HSE06 predicts that MgCd₃Se₂Te₂ in P3m1 has a cell volume per atom of 31.7 Å³ per atom.
DSH predicts that La₂Sb₂O₄I₃Br in I4mm has a calculated minimum direct band gap of 2.949 eV.
PBEsol+DMFT gives Cr₇Ga in I4/mmm a long-time d-shell moment in the paramagnet (maximum over sites) of 0.297 μ_B, a largest unscreened (instantaneous) d-shell local moment of 2.023 μ_B and a quasiparticle mass enhancement of 1.333.
r²SCAN gives Sb₅B₂P₅As₂ in Imm2 (on the lattice of In5B2P5As2) an avg. NN distance rNN of 2.370 Å and an average Sb-site bond length (4 nearest neighbors) of 2.615 Å.
PBEsol gives Ni₂AuZn in P4/mmm (at 5 GPa) a (V − V0)/V0 of -2.497 %.
LDA gives MgCdS₂ in P3m1 (+1% biaxial strain in the (10-10) plane) a hole effective mass (harmonic mean over directions) of 0.489 m_e, an energy relative to the unstrained structure of 1.188 meV atom⁻¹ and an avg. in-plane stress (+ = tension) of 0.829 GPa.
r2SCAN+rVV10 gives Co₂Se in Cmcm (on the lattice of Co2Te) an average DOS within approximately ±0.2 eV of the Fermi level of 0.805 states/eV per atom, a spin polarization around the Fermi energy of -41.47 % and a largest atomic spin magnetic moment of 1.835 μ_B.
HSE06 predicts that Pd₃Al in Fm3̄m has a calculated E_gap of 0.00 eV.
PBEsol gives CoCu₄In₇ in Cmm2 a cell volume per atom of 18.1 Å³ per atom.
SevenNet-0 (machine-learned potential) predicts that YZrNO₂ in I2₁2₁2₁ has a min. optical phonon freq. at Γ (imag. as negative) of -51.22 1/cm.
HSE06 gives Cd4As3P5 in P1 a calculated E_gap of 1.98 eV.
PET-OMAD-S (machine-learned potential) predicts that Pb₃SiC in Ima2 has a formation energy per atom of 0.51 eV/atom.
PET-OMat-S (machine-learned potential) gives K₂H₂Te in C2/c a formation energy per atom of -0.64 eV/atom.
r²SCAN predicts that Gd₃Al₅O₁₂ in Ia3̄d has a bulk modulus B of 185 GPa.
MS-B86bl predicts that Pb₂CdSnTe₄ in I4/mmm has a calculated E_gap of 0.00 eV.
MS2 gives bcc SF₆ (at 4 GPa) a calculated minimum direct band gap of 7.699 eV.
PBEsol gives Ti₇AlN₂ in Fm3̄m an average DOS within approximately ±0.2 eV of the Fermi level of 0.994 states/eV per atom, a modulus of rigidity (Hill average) of 82.64 GPa, a VRH-averaged elastic modulus E of 214.0 GPa, a c11 of 284.9 GPa, a c12 of 118.5 GPa and a c44 of 82.28 GPa.
PBEsol gives Ir₇Ni₃ in C2/m an average DOS within approximately ±0.2 eV of the Fermi level of 1.596 states/eV per atom, a spin polarization around the Fermi energy of 1.47 % and a largest atomic spin magnetic moment of 0.204 μ_B.
r²SCAN predicts that PbO₂ in I4₁/amd has an energy difference ΔE vs. the rutile-type polymorph of 77.40 meV atom⁻¹.
Experimentally, unstrained C4H3N3 (Pc) has a volume of 10.74 Å³/atom (158 K, diffraction). r2SCAN+D3(BJ)-ATM gives C₄H₃N₃ in Pc (+4.5% uniaxial strain along [001]) a cell volume per atom of 10.7 Å³ per atom.
DD-RSH-CAM gives BaLa₂O₄ in Fd3̄m a calculated E_gap of 6.04 eV.
CHGNet 0.3.0 (machine-learned potential) gives Nb₃W₃Ga₂ in R32 (+1% biaxial strain in the (11-20) plane) a cell volume per atom of 16.8 Å³ per atom.
HSE06 predicts that Pb₄GeS₅ in I4 has a calculated minimum direct band gap of 1.065 eV and a median optical transition energy of 3.491 eV.
PET-OMat-S (machine-learned potential) gives ScRh2NiB in P4/mmm a min. optical phonon freq. at Γ (imag. as negative) of 116.2 1/cm.
r²SCAN gives Ti8Ge in I4/mmm (+1% uniaxial strain along [110]) an average transverse strain of -0.387 %.
r2SCAN+SOC gives Sr₂Au₂Bi in P4/mbm a cell volume per atom of 28.7 Å³ per atom.
HISS predicts that La₂Au₆Si in P3̄m1 has a min. optical phonon freq. at Γ (imag. as negative) of 40.32 1/cm.
r²SCAN predicts that Sr₂Zn₃Al in P6̄m2 (+1% biaxial strain in the (11-20) plane) has a lattice parameter along the a axis of 4.570 Å, a lattice constant c of 8.658 Å, a density ρ of 4.257 g/cm^3, an avg. NN distance rNN of 2.872 Å, a minimum distance from Zn to its nearest neighbors of 2.619 Å and a distance from zinc to the furthest atom in its first coordination sphere of 2.647 Å.
r²SCAN gives Hf₃ZrO₈ in Amm2 (+3% biaxial strain in the (001) plane, other dimensions held) an energy relative to the unstrained structure of 37.06 meV atom⁻¹ and an avg. in-plane stress (+ = tension) of 16.69 GPa.
vdW-DF3-opt1 gives SnS in Imm2 (+2% uniaxial strain along [001], other dimensions held) an energy relative to the unstrained structure of 2.779 meV atom⁻¹ and a uniaxial normal stress (compression negative) of 1.909 GPa.
rMS-RPBEl gives PbPd₆Bi in P4/mmm a cell volume per atom of 16.9 Å³ per atom.
HSE06 gives MnBeSe2 in I-42d (on the lattice of MgBeSe2) a calculated E_gap of 2.23 eV.